Calculated properties

With HISS+SOC, we obtain for C6H8N2Te2 [P21/c] (at 4.5 GPa) a calculated VBM–CBM gap of 0.0 eV. Calculations on MoNiRuW [Pmm2, no. 25] with HSE yield a calculated VBM–CBM gap of 0.0 eV. Calculations on In3Pd4 [R-3, no. 148] (+0.75% [1-100] uniaxial strain) with HSE yield a calculated VBM–CBM gap of 0.0 eV. With optB86b-vdW, we obtain for Al5Co4Ta [P4/mmm, no. 123] a calculated VBM–CBM gap of 0.0 eV. With GGA-PBEsol, we obtain for SeTe2Zn3 [C222, no. 21] ((001) in-plane biaxial strain of +1.5%, no out-of-plane cell relaxation) a calculated VBM–CBM gap of 0.2 eV. With HSE, we obtain for Ca2LuP3Pd7 [I-4m2, no. 119] a calculated VBM–CBM gap of 0.0 eV. With vdW-DF2, we obtain for In4AlAs5 [Cm] (-0.75% biaxial strain in the (100) plane) a calculated VBM–CBM gap of 0.0 eV. With DD-RSH-CAM, we obtain for beta-OPb (1 GPa) a calculated VBM–CBM gap of 3.1 eV. Experimentally, OPb (Pbcm) at ambient pressure has a band gap of 2.7 eV (at an unstated temperature). With rev-vdW-DF2, we obtain for Sr2CN2H2 [P-3m1, no. 164] a calculated VBM–CBM gap of 3.0 eV. With HSE, we obtain for Al2PSb [Fdd2, no. 43] (I-4 configuration) a calculated VBM–CBM gap of 1.8 eV. Calculations on InMg2Pt2Zn [P-4m2, no. 115] (8 GPa) with WC yield a calculated VBM–CBM gap of 0.0 eV. With GGA-PBEsol, we obtain for CoSiZr [Pnma, no. 62] (+1.5% isotropic strain within the (100) plane) a calculated VBM–CBM gap of 0.0 eV. Calculations on Ag2IrMo2Pt3 [Pmm2, no. 25] (-1% [001] uniaxial strain) with LDA yield a calculated VBM–CBM gap of 0.0 eV. With PBEsol+DMFT, we obtain for Co2MnPt8 [C2/m, no. 12] (-1% isotropic strain within the (100) plane) a calculated VBM–CBM gap of 0.0 eV. Calculations on Co2FeSn [P4/mmm, no. 123] ((001) in-plane biaxial strain of +1.6%, no out-of-plane cell relaxation) with r²SCAN yield a calculated VBM–CBM gap of 0.0 eV. Calculations on Pb6SSe4Te [P3m1, no. 156] (+1.2% isotropic strain within the (0001) plane) with HSE yield a calculated VBM–CBM gap of 0.8 eV. With HSE, we obtain for AlGa4In3N6Sb2 [Pm, no. 6] a calculated VBM–CBM gap of 0.0 eV. Calculations on Na2S4SiZn [Pc, no. 7] with r2SCANh yield a calculated VBM–CBM gap of 4.4 eV. With r²SCAN, we obtain for ζ′-Au5Sn ((11-20) in-plane biaxial strain of -4.5%, no out-of-plane cell relaxation) a calculated VBM–CBM gap of 0.0 eV. As measured, unstrained Au5Sn (R32) has a band gap of 0 eV (a metal, no gap). Calculations on GdInNi4 [F-43m, no. 216] (fixed UNi4In cell) with GGA-PBEsol yield a calculated VBM–CBM gap of 0.0 eV. Calculations on C10H14O4Pt [P-1, no. 2] (-0.5% isotropic strain within the (001) plane) with r2SCAN0 yield a calculated VBM–CBM gap of 4.5 eV. Calculations on Hf3Se7TeZr [P3m1, no. 156] with r2SCAN+rVV10 yield a calculated VBM–CBM gap of 0.0 eV. With GAM, we obtain for CuNi5 [P-6m2, no. 187] a calculated VBM–CBM gap of 0.0 eV. With GLLB-SC, we obtain for antifluorite CMg2 a calculated VBM–CBM gap of 1.9 eV. With vdW-DF-cx, we obtain for Al4LaOs [Pmma, no. 51] (+1.2% isotropic strain within the (010) plane) a calculated VBM–CBM gap of 0.0 eV. Calculations on Al2As4NSb5 [Pm, no. 6] with PBEsol+D3(BJ) yield a calculated VBM–CBM gap of 0.0 eV. With HSE, we obtain for Ba2O6SnTi [P4/mmm, no. 123] (+0.75% [001] uniaxial strain) a calculated VBM–CBM gap of 3.2 eV. Calculations on Fe5Sc [P6/mmm, no. 191] (under +3% shear between [1-100] and [11-20]) with GGA-PBEsol yield a calculated VBM–CBM gap of 0.0 eV. Calculations on Ba3SSe2 [Immm, no. 71] (under +3% shear between [001] and [100]) with rev-vdW-DF2 yield a calculated VBM–CBM gap of 1.9 eV. With HSE, we obtain for Ge7Pb3Sn6 [Pm, no. 6] (2 GPa) a calculated VBM–CBM gap of 0.0 eV. With HSE, we obtain for IrAlO4 [I41md] (at 10 GPa) a calculated VBM–CBM gap of 0.0 eV. Calculations on NbWRh6 [P-3m1] with GGA-PBEsol yield a calculated VBM–CBM gap of 0.0 eV.